r2SCAN run on NbRhSn in F-43m finished: single-crystal elastic constant C11 = 259 GPa, single-crystal elastic constant C12 = 126 GPa, single-crystal elastic constant C44 = 73.5 GPa
r2SCAN run on monoclinic intermetallic MgAg8Sn2 in No. 12 finished: ⟨q_Bader⟩(Mg) = 1.57 e, ⟨q_Bader⟩(Ag) = -0.24 e, ⟨q_Bader⟩(Sn) = 0.19 e
r2SCAN+U run on Ag2Ni2AsO6 in C2/m finished: ρ × λ (worst axis) = 73.8 ×10⁻¹⁶ Ω m², degree of transport spin polarisation = 100 %
r2SCAN+rVV10 run on orthorhombic Ca2CdSb2 (calcium cadmium antimonide) in No. 62 finished: electron effective mass for density of states calculations = 0.61 m_e, effective DOS N_c (T = 300 K) = 1.2e+19 cm⁻³, energy separation to the next conduction band = 0.00 eV, hole effective mass = 0.29 m_e, hole DOS effective mass = 0.34 m_e, effective density of states at the valence band edge at 300 K = 4.9e+18 cm⁻³
HSE06 run on tetragonal intermetallic Rh3Al in No. 139 finished: computed band-gap energy = 0.00 eV
r2SCAN run on La7ScAl8O24 in Pm-3m finished: dE_g/dP = 16.6 meV/GPa, computed band gap volume deformation potential = -3.54 eV, hydrostatic bulk modulus = 213 GPa
r2SCAN shifted to the HSE06 gap run on orthorhombic RaVS3 (radium vanadium sulfide) in No. 36 finished: real part of the refractive index for E ∥ a at 589 nm = 2.84, n_b(589 nm) = 3.36, refractive index n in the crystallographic c direction at λ = 589 nm = 3.54
r2SCAN+rVV10 run on monoclinic tantalum triselenide (TaSe3) in No. 11 finished: 5d orbital population per Ta atom (occupied states) = 3.8, 4p orbital population per Se atom (occupied states) = 4.3, barycentre of the filled part of the Se 4p band referenced to the Fermi energy = -4.13 eV
r2SCAN run on tetragonal ZnAu2O4 (zinc gold oxide) in No. 141 finished: single-crystal elastic constant C11 = 246 GPa, single-crystal elastic constant C12 = 112 GPa, single-crystal elastic constant C13 = 60.4 GPa, single-crystal elastic constant C33 = 59.2 GPa, single-crystal elastic constant C44 = 16.2 GPa, single-crystal elastic constant C66 = 33.5 GPa
r2SCAN run on orthorhombic intermetallic CaAuGa in No. 44 finished: cell volume per atom = 21.4 Å^3/atom [experiment: CaAuGa (Pnma): volume = 21.31 Å³/atom (diffraction)]
r2SCAN run on tetragonal BaMg2Si (barium magnesium silicide) in No. 129 finished: average volume of barium atoms by Bader partitioning = 29.9 Å³, average volume of magnesium atoms by Bader partitioning = 18.8 Å³, average volume of silicon atoms by Bader partitioning = 45.3 Å³
r2SCAN run on monoclinic MgSc2HfN4 (magnesium scandium hafnium nitride) in No. 10 finished: average electron effective mass = 0.26 m_e